HSE06 hybrid DFT predicts that beta-BeO (under uniaxial strain of -1% in the [100] direction) has a volume of 7.1 Å³/atom. Experimentally, unstrained BeO (P42/mnm) has a volume of 6.97 Å³/atom (diffraction).
MACE-MPA-0 (machine-learned potential) gives Y8GaSb3Te4 [R-3m] a bulk modulus of 55 GPa.
PBEsol+D3 predicts that In4Pb [#164] has a volume of 25.7 Å³/atom.
HSE06+D3 predicts that ScAl3S4F4 [P3m1] (on the lattice of Al3GaS4F4) has a calculated band gap of 4.76 eV.